According to r2SCAN, CsVN<sub>2</sub> (space group No. 227) has a shear modulus G of 50 GPa and an E-modulus of 132 GPa.

At the r2SCAN level, EuIr<sub>4</sub>In<sub>2</sub>Ge<sub>4</sub> (space group No. 121) shows a cutoff MFP giving half of the total lattice thermal conductivity at 300 K by the BTE with the r2SCAN meta-GGA of 57.0 nm and a four-phonon (4ph) share of scattering among the phonons responsible for heat transport at 300 K from the Peierls–Boltzmann equation in r2SCAN of 4.4 %.

According to r2SCAN+rVV10, alpha-CaAlF<sub>5</sub> has an atomic volume of 12.9 Å3/atom. As measured, it has a volume of 13.09 Å³/atom (diffraction).

According to r2SCAN, at 300 K with vibrations, ZnInGaO<sub>4</sub> (space group No. 160) has a phonon-corrected volume V at 300 K from the r2SCAN meta-GGA of 11.76 Å3/atom.

At the phonons alone in r2SCAN, at 300 K level, CaC (space group No. 12) shows a r2SCAN electron mean free path at 300 K, including any spin-orbit correction of 7.4 nm and a r2SCAN electron-phonon resistivity at 300 K, SOC-corrected where applicable of 30.10 micro-ohm cm.

According to HSE06, stannite Cu<sub>2</sub>ZnSiTe<sub>4</sub> has a theoretical smallest direct band-gap energy E<sub>g</sub>,dir of 1.16 eV. In the lab, it shows a band gap of 1.47 eV (tetragonal).

At the Boltzmann equation in r2SCAN+rVV10 level, RbMg<sub>4</sub>P<sub>3</sub> (space group No. 123) shows a relative coherence contribution to the lattice thermal conductivity at 300 K (BTE, r2SCAN) of 3.93 %, a κ<sub>L</sub> anisotropy (max/min) at 300 K from the r²SCAN phonon BTE of 4.38, a worst-direction phonon thermal conductivity k<sub>ph</sub> at 300 K (Boltzmann transport, r2SCAN) of 0.92 W/(m K), an average phonon linewidth-to-frequency ratio at 300 K from the Boltzmann transport equation with r2SCAN of 1.91 % and a mean phonon thermal conductivity κ<sub>ph</sub> at 300 K calculated using r2SCAN with van der Waals corrections of 3.01 W/(m K).

According to PBEsol, β-Nb<sub>2</sub>N has an electrical resistivity of a square nanowire 8 nm wide at 300 K of 33.0 micro-ohm cm.

According to r2SCAN, PbSiO<sub>4</sub>(100) surface (space group No. 82) has an IP of 8.24 eV.

According to PBE0, LuGaO<sub>3</sub> (space group No. 185) has an ε<sub>s</sub> of 12.0.

At the r2SCAN+rVV10 level, GaTa<sub>4</sub>Te<sub>4</sub>Se<sub>4</sub>(100) surface (space group No. 216) shows an IP of 4.89 eV.

According to r2SCAN, the (211) surface of BaCd4Ge2 (space group P42/mnm) has a workfunction of 3.65 eV.

At the r2SCAN level, MgZn2-type LuRe<sub>2</sub> shows an atomic volume of 17.9 Å3/atom.

At the r2SCAN level, Ge<sub>2</sub>TeS (space group No. 166) shows a bulk modulus of 59 GPa.

At the HSE06 level, KLaSe<sub>2</sub> (space group No. 166) shows a theoretical band-gap energy of 3.03 eV.

According to AMSET without the carriers' screening of phonons (r2SCAN's bands fitted to HSE06's, with spin-orbit coupling), CeOBr<sub>2</sub> (space group No. 194) has a relative contribution of polar optical phonons to electron scattering in the pure crystal at 600 K of 80 %, a thermoelectric power factor (PF) anisotropy ratio, best/worst axis, with electron doping optimised for the best axis (AMSET, T = 600 K) of 20.7, a maximum n-type power factor along the best axis at 600 K (AMSET) of 0.8 μW/(cm K²), an electrical conductivity at an electron concentration of 10¹⁹ cm⁻³ and 600 K (AMSET) of 0.00 S/cm and an electron drift mobility μ computed using AMSET at a carrier density of 10¹⁹ cm⁻³ and 600 K of 0.0 cm²/Vs.

At the r2SCAN level, Y2ZrN3 (space group P-3m1) shows a bulk modulus of 200 GPa.

According to r2SCAN+rVV10, Sc2Mg3 (space group I4/mmm) has a calculated density of 2.35 g/cm³, a formation energy with respect to competing phases of 10 meV atom⁻¹, a cohesive energy of 2.80 eV/atom and a density of states at the Fermi energy of 0.72 per eV per atom.

According to HSE06+D3, Tb2S3 (space group Pnma) (remark: 4f levels left out) has a theoretical band-gap energy of 1.15 eV.

According to r2SCAN, Ir<sub>2</sub>InB<sub>2</sub>(021) surface (space group No. 65) (remark: perhaps lowered by a distortion) has a specific surface energy of 0.04 J/m2.

According to r2SCAN, chalcopyrite CuAlTe<sub>2</sub> (temperature: 600, carriers: electrons, doping: 19) has a longitudinal elastic modulus (AMSET input) of 92 GPa.

According to Ziman's formula (on r2SCAN's electron-phonon coupling, with PBEsol's spin-orbit correction), BaIr2B2 (space group I4/mmm) has a r2SCAN phonon-limited temperature coefficient of resistivity α at 300 K with any correction for spin-orbit coupling of 0.425 % per K.

At the HSE06 level, Ag<sub>2</sub>HgGeSeS<sub>3</sub> (space group No. 31) shows a theoretical band-gap energy of 1.10 eV.

At the r2SCAN level, K<sub>3</sub>BAs<sub>2</sub>(001) surface (space group No. 15) shows a specific surface energy of 0.27 J/m2.

According to r2SCAN, Ba3Ag3Au2 (space group P-62m) has a shear modulus G of 15 GPa and an E-modulus of 39 GPa.

At the r2SCAN level, Pu2C3-type Y<sub>2</sub>C<sub>3</sub> shows an atomic volume of 14.0 Å3/atom.

At the Boltzmann equation in r2SCAN+U level, galaxite (MnAl<sub>2</sub>O<sub>4</sub>) (remark: without scattering by spins) shows a lattice thermal conductivity anisotropy κ<sub>max</sub>/κ<sub>min</sub> at 300 K (r2SCAN+U, BTE) of 1.00, a lattice thermal conductivity along the least conductive direction at 300 K (r2SCAN+U) of 18.74 W/(m K) and a κ<sub>l</sub>,avg (300 K, phonon BTE, r2SCAN+U) of 18.74 W/(m K).

According to a photodiode's simulation (drift-diffusion, with HSE06's gap and AMSET on r2SCAN's bands), Na<sub>2</sub>ZnSi<sub>2</sub>O<sub>6</sub> (space group No. 43) has a PD bandwidth of 2.65 GHz, an efficiency-bandwidth product of 2.65 GHz, a J<sub>sat</sub> of 96.5 A/cm² and a QE at 193 nm of 100 %.

According to Boltzmann equation in r2SCAN+rVV10, AgCuHgSiS<sub>4</sub> (space group No. 82) has a relative coherence contribution to the lattice thermal conductivity at 300 K (BTE, r2SCAN) of 19.62 %, a maximum-to-minimum directional phonon thermal conductivity ratio at 300 K from vdW-corrected r²SCAN of 1.75, a smallest principal value of the lattice thermal conductivity tensor at 300 K from r²SCAN with van der Waals interactions of 0.47 W/(m K), a mean fractional phonon linewidth ⟨Γ/ω⟩ at T = 300 K from vdW-corrected r²SCAN of 4.9 % and a mean κ<sub>lat</sub> at T = 300 K obtained by solving the phonon Boltzmann equation with r2SCAN force constants of 0.71 W/(m K).

According to r2SCAN+rVV10, HgGeTe (space group No. 156) has a calculated density of 8.21 g/cm³, a formation energy with respect to competing phases of 131 meV atom⁻¹, a cohesive energy of 2.41 eV/atom and a density of states at the Fermi energy of 0.21 per eV per atom.

According to r2SCAN, Mn<sub>2</sub>SiS<sub>4</sub> olivine (remark: without scattering by spins) has a κ<sub>L</sub> along a at 300 K (BTE, r2SCAN) of 1.69 W/(m K), a BTE-calculated b-direction phonon thermal conductivity κ<sub>ph</sub> at 300 K in r2SCAN of 2.42 W/(m K), a c-axis lattice thermal conductivity at 300 K from the Boltzmann transport equation with r2SCAN of 3.40 W/(m K), an isotopically pure average lattice thermal conductivity at 300 K (r2SCAN, BTE) of 2.53 W/(m K) and a r2SCAN Boltzmann-transport lattice thermal conductivity κ<sub>l</sub> along the best-conducting direction at 300 K of 3.40 W/(m K).

According to r2SCAN, from the optical spectrum, La<sub>4</sub>Cu<sub>3</sub>Sb<sub>8</sub> (space group No. 121) has an intraband plasma frequency of 4.50 eV.